Calculated properties

With r²SCAN, we obtain for HfAl2 (P6/mmm, hexagonal) an elastic stiffness constant C33 of 211.1 GPa, an elastic stiffness constant C44 of 91.84 GPa, a VRH Poisson's ratio of 0.251, an isotropic aggregate VP of 5.388 km/s, a vt (polycrystal) of 3.107 km/s and a Debye temperature from elastic constants of 396.0 K.

With PET-OMAD-S (machine-learned potential), we obtain for rhombohedral GeTe (at 1.5 GPa) (remark: without LO-TO splitting) a highest phonon wavenumber at q = 0 (without LO–TO splitting) of 89 cm-1. When GeTe (rhombohedral ferroelectric, R3m) at ambient pressure is measured, the highest zone-centre phonon is 127 cm⁻¹ (Raman scattering).

With PBEsol, we obtain for TiAgCuW (P4mm, tetragonal) an elastic stiffness constant C33 of 220.6 GPa, an elastic stiffness constant C44 of 63.62 GPa, a polarization-averaged intraband plasma energy of 4.832 eV, a ħω_p,ab of 5.234 eV, an ωp ∥ c of 3.904 eV and a direction-averaged ρλ of 9.317 10⁻¹⁶ Ω m².

With PBEsol, we obtain for rock-salt SrTe (Fm-3m, cubic) a mean phonon thermal conductivity κph at a temperature of 300 K of 9.225 W/(m·K) and a mean κ_lat of the monoisotopic crystal at T = 300 K of 9.520 W/(m·K).

Calculations on AlBPSb (P3m1) (at 9 GPa) with PBE0 yield a calculated direct gap Eg,dir of 2.998 eV.

With PBEsol, we obtain for CsIn (Fd-3m, cubic) a VRH Poisson's ratio of 0.236, an isotropic aggregate VP of 2.347 km/s, a vt (polycrystal) of 1.380 km/s and a Debye temperature from elastic constants of 136.8 K.

Calculations on ScN (Fm-3m) (on the lattice of TiN) with PBEsol yield a near-Fermi-level density of states (DOS, window half-width ≈ 0.2 eV) of 0.048 states/eV per atom.

With PBEsol, we obtain for RhCuAl (F-43m, cubic) a cell volume per atom of 14.8 Å^3/atom.

Calculations on CaZn2O3 (I4/mmm, tetragonal) with PBEsol yield a formation energy per atom of -1.87 eV per atom.

With PBEsol, we obtain for rock-salt PbSe (Fm-3m) (+0.75% biaxial strain in the (001) plane) (remark: without LO-TO splitting) a highest phonon wavenumber at q = 0 (without LO–TO splitting) of 52 cm-1. In experiments on unstrained PbSe (Fm-3m), the zone-centre TO phonon is 5.4 meV (far-infrared reflection).

With PBEsol, we obtain for alpha-WB (remark: without LO-TO splitting) a highest phonon wavenumber at q = 0 (without LO–TO splitting) of 648 cm-1.

With PBEsol, we obtain for AgAl4 (I4/m) a phonon-induced electrical resistivity parallel to the basal plane at 300 K of 6.824 μΩ cm, a phonon contribution to the c-axis resistivity at 300 K of 5.664 μΩ cm, a dimensionless electron–phonon coupling λel-ph of 0.516 and a mean free path le of conduction electrons at 300 K of 12.28 nm.